{"compound": "platinum diselenide (PtSe2)", "system": "nanosheet", "method": "DFT-r2SCAN", "remark": "doubtful", "hole eff. mass (directional harmonic avg.) [m0]": 8.200}
{"compound": "trigonal In2GaAl3N6", "space_group": "P31m", "system": "ε_[0001] = -2.4%, uniaxial", "method": "DFT-PBE", "unit-cell edge length a [Å]": 5.723, "lattice parameter c [Å]": 5.230, "mass density [g/cm³]": 5.197, "average nearest-neighbour interatomic distance [Å]": 1.942, "minimum first-shell coordination distance d_min of N [Å]": 1.872, "maximum first-shell bond length around nitrogen [Å]": 2.175}
{"compound": "rhombohedral TiCrO3", "space_group": "R3c", "method": "DFT-PBE", "net magnetic moment μ [μB per atom]": 0.40}
{"compound": "trigonal ordered Mg0.25Cd0.25Zn0.5S", "space_group": "P3m1", "system": "ε_[11-20] = -0.75%, uniaxial", "method": "PBE+D3(BJ)+U", "hole eff. mass (directional harmonic avg.) [m0]": 0.607, "elastic strain energy [meV/atom]": 0.251, "tension-positive uniaxial stress [GPa]": -0.490}
{"compound": "cubic TiLi3", "space_group": "Pm-3m", "method": "WC", "DOS within ~0.2 eV of EF [states/eV per atom]": 1.722, "average band velocity magnitude at EF [10⁵ m/s]": 1.245}
{"compound": "trigonal Cr3TaCN3", "space_group": "P3m1", "method": "SCAN", "DOS within ~0.2 eV of EF [states/eV per atom]": 0.381}
{"compound": "trigonal Al3SbAs2", "space_group": "P3m1", "system": "(0001) in-plane biaxial strain of -4.5%, no out-of-plane cell relaxation", "method": "DFT-PBE", "remark": "without LO-TO splitting", "ω_max(Γ) [cm^-1]": 397}
{"compound": "monoclinic ordered Mg0.5Zn0.5Se", "space_group": "Cm", "system": "-1.6% (100) biaxial strain", "method": "DFT-PBEsol", "volume [Å3/atom]": 23.9}
{"compound": "orthorhombic ordered Hf0.5Ti0.5WSi4", "space_group": "Amm2", "method": "PBEsol+SOC", "remark": "doubtful: it includes the strain energy of another functional's geometry", "heat of formation [eV/atom]": -0.32}
{"compound": "trigonal TiMoS2Te2", "space_group": "P3m1", "method": "rev-vdW-DF2", "heat of formation [eV/atom]": -0.78}
{"compound": "tetragonal ordered LiTa0.5Nb0.5O3", "space_group": "P4/mmm", "method": "DFT-PBE", "remark": "doubtful", "average electron effective mass [m0]": 0.42}
{"compound": "rhombohedral PbGe4Se3Te2", "space_group": "R3m", "system": "-1.2% (0001) biaxial strain", "method": "DFT-PBEsol", "elastic strain energy [meV/atom]": 2.249, "average in-plane stress (σxx + σyy)/2 (tensile > 0) [GPa]": -1.176}
{"compound": "CaHfAl5Sb5", "space_group": "Cm", "system": "+1% biaxial strain in the (010) plane", "method": "DFT-PBEsol", "unit-cell edge length a [Å]": 13.98, "b [Å]": 3.958, "lattice parameter c [Å]": 11.11, "mass density [g/cm³]": 5.808, "average nearest-neighbour interatomic distance [Å]": 2.815, "minimum first-shell coordination distance d_min of Sb [Å]": 2.698}
{"compound": "orthorhombic ordered Sn0.5Ge0.5O2", "space_group": "Cmmm", "system": "strained +0.75% in shear between [100] and [001]", "method": "GW (G₀W₀@PBE)", "calculated minimum direct band gap [eV]": 2.661}
{"compound": "rhombohedral MgNiO2", "space_group": "R-3m", "method": "mBJ", "net magnetic moment μ [μB per atom]": 0.00}
{"compound": "rhombohedral Sn2Pb5Si", "space_group": "R3m", "method": "DFT-r2SCAN", "heat of formation [eV/atom]": 0.22}
{"compound": "cubic thallium monoselenide (TlSe)", "space_group": "Pm-3m", "method": "PET-OMat-S (machine-learned potential)", "energy relative to the I4/mcm phase [meV/atom]": 201.5}
{"compound": "hexagonal germanium dioxide (GeO2)", "space_group": "P6422", "method": "MACE-MPA-0 (machine-learned potential)", "heat of formation [eV/atom]": -1.74, "expt.": "GeO2 (quartz type, P3121): formation enthalpy = -131.7 kcal/mol"}
{"compound": "trigonal ordered WSe1.75Te0.25", "space_group": "P3m1", "system": "(0001) in-plane biaxial strain of -3.6%, no out-of-plane cell relaxation", "method": "GFN1-xTB (tight binding)", "remark": "without LO-TO splitting", "ω_max(Γ) [cm^-1]": 324}
{"compound": "hexagonal cesium cobalt trichloride (CsCoCl3)", "space_group": "P63/mmc", "method": "DFT-PBE", "volume [Å3/atom]": 28.1, "expt.": "volume = 27.09 Å³/atom (diffraction)"}
{"compound": "rhombohedral GaMgInO4", "space_group": "R3m", "method": "DFT (LDA)", "average electron effective mass [m0]": 0.26}
{"compound": "wurtzite boron nitride", "system": "ε_[11-20] = +3%, uniaxial", "method": "MACE-MPA-0 (machine-learned potential)", "elastic strain energy [meV/atom]": 12.22, "tension-positive uniaxial stress [GPa]": 21.73}
{"compound": "MoO2Se", "space_group": "P4/mmm", "system": "at 15 GPa", "method": "DFT-PBEsol", "remark": "doubtful", "DOS within ~0.2 eV of EF [states/eV per atom]": 0.159, "average band velocity magnitude at EF [10⁵ m/s]": 4.775}
{"compound": "Pt2Si", "space_group": "I4/mmm", "system": "+0.5% uniaxial strain along [001]", "method": "DFT-PBE", "DOS within ~0.2 eV of EF [states/eV per atom]": 0.251, "average band velocity magnitude at EF [10⁵ m/s]": 10.57, "elastic strain energy [meV/atom]": 0.215, "tension-positive uniaxial stress [GPa]": 0.854}